DFT results

[r2SCAN+D4] Li2ThN2 (space group P-3m1): V/N = 13 Å³/atom [experiment: Li2ThN2 (P-3): volume 13.11 Å³/atom (diffraction)]
[HSE] BaCa7Mn15BeP16 (space group P3m1): V/N = 20 Å³/atom